Simulation summary

## W2CuPt in P4/mmm
SOGGA results
volume: 14.3 Å³ per atom

## Ca2LaInN in P4/mmm
r2SCAN+SOC results
volume: 25.1 Å³ per atom

## Ba2PbSrO4 in Cmmm
DFT-HSE06 results
volume: 19.3 Å³ per atom

## 2H-WS2 in P6_3/mmc
optB86b-vdW results
volume: 18.0 Å³ per atom
experiment: volume 17.68 Å³/atom (diffraction)

## YAlO3 in Pmc2_1
r2SCAN+rVV10 results
volume: 10.8 Å³ per atom
experiment: YAlO3 (P63/mmc): volume 12.34 Å³/atom (diffraction)

## Mo3Ru in P2/m
PET-OMat-S (machine-learned potential) results
volume: 15.3 Å³ per atom

## RuIrNiAl3 in P3m1
DFT (LDA) results
volume: 12.5 Å³ per atom

## KMg4Sb3 in P4/mmm
MACE-MPA-0 (machine-learned potential) results
volume: 31.0 Å³ per atom